DFT results

crystal	space group	case	experiment	functional	remark	result
BP	P63/mmc	uniaxially strained by +0.5% along [1-100]	unstrained BP (F-43m): volume = 11.77 Å³/atom (diffraction)	rev-vdW-DF2	-	atomic volume 15.9 Å^3/atom
NiO (nickel oxide)	R-3m	biaxially strained by +2.4% in the (11-20) plane, cell otherwise fixed	-	DFT-PBEsol	-	net magnetic moment μ 0.00 μB per atom
Ru-Ni compound Ru3Ni	Immm	in the unit cell of Ru3Al	-	DFT-PBEsol	-	average DOS within approximately ±0.2 eV of the Fermi level 1.245 states/eV per atom; Fermi velocity averaged over the Fermi surface 3.012 10⁵ m/s
Ag5InPO6	P312	-	-	DFT-PBEsol	-	mass density 7.976 g cm⁻³; average nearest-neighbour interatomic distance 1.985 Å; a-axis lattice constant 5.449 Å; c-axis lattice parameter 6.326 Å; mean distance between the phosphorus site and the 6 closest atoms 1.753 Å
Ti3Co3GeSi2	P-62m	-	-	RPBE	-	theoretical bandgap energy 0.00 eV
WMoN2 (tungsten molybdenum nitride)	P-3m1	uniaxially strained by +3% along [0001]	-	DFT-PBE	-	atomic volume 10.3 Å^3/atom
In2SbI	P63mc	-	-	PBE+D3(BJ)	-	electron effective mass 0.38 m_0
InGaS3	R3c	+1.5% shear strain between [11-20] and [1-100]	unstrained InGaS3 (P61): band gap = 2.73 eV (imaging spectroscopic ellipsometry)	HSE06@PBE	doubtful: the step to a band edge, which was taken from another method's bands, may not hold here	theoretical direct band gap 1.079 eV
GaN (gallium nitride)	-	(0001)-plane biaxial strain: +2%	-	DFT-PBEsol	-	strain perpendicular to the (0001) plane -0.945 %
BaHg2P2 (barium mercury phosphide)	P-3m1	-	-	PET-OMat-S (machine-learned potential)	without LO-TO splitting	highest phonon wavenumber at q = 0 (without LO–TO splitting) 195 cm-1
CdZn2O3	Imm2	+3% biaxial strain in the (001) plane	-	DFT-PBEsol	-	a-axis lattice constant 3.411 Å; lattice parameter b 10.35 Å; c-axis lattice parameter 4.500 Å; mass density 6.088 g cm⁻³; average nearest-neighbour interatomic distance 2.014 Å; shortest Zn nearest-neighbour distance 1.976 Å
PdNiGe (palladium nickel germanide)	P3m1	-	PdNiGe (PbFCl type, P4/nmm): density = 9.74 g/cm³ (X-ray density, X-ray diffraction)	DFT-PBE	-	a-axis lattice constant 4.068 Å; c-axis lattice parameter 5.960 Å; mass density 9.245 g cm⁻³; average nearest-neighbour interatomic distance 2.429 Å; shortest Pd nearest-neighbour distance 2.443 Å; maximum distance from Pd to its first-shell neighbors 3.230 Å